{"compound": "Ba2TiSTe2Se", "space_group": "#71", "system": "on the lattice of Ba2ZrSTe2Se", "method": "MS-PBEl", "calculated band gap [eV]": 0.00}
{"compound": "Ti-Zr-V-Bi compound Ti3Zr3VBi2", "space_group": "#189", "method": "HSE12", "volume [Å³ per atom]": 20.6}
{"compound": "tungsten tantalum silicide W3TaSi8", "space_group": "#65", "method": "rev-vdW-DF2", "remark": "doubtful: it includes the strain energy of another functional's geometry", "formation energy [eV per atom]": -0.30}
{"compound": "V-Mo compound V5Mo3", "space_group": "#123", "system": "+1.2% uniaxial strain along [001]", "method": "r²SCAN", "mean transverse strain [%]": -0.396}
{"compound": "dry ice (carbon dioxide)", "method": "SCAN+rVV10", "electron effective mass [electron masses]": 0.70}
{"compound": "C4H12F4O2S2Sn2", "space_group": "#2", "observed": "volume = 11.90 Å³/atom (100 K, diffraction)", "method": "LDA", "volume [Å³ per atom]": 10.3}
{"compound": "Zr4FeCu3", "space_group": "P4/mmm", "method": "LDA", "magnetic moment [μB per atom]": 0.06}
{"compound": "CsTaF6", "space_group": "R-3", "system": "on the lattice of TlTaF6", "method": "HSE06", "calculated band gap [eV]": 8.67}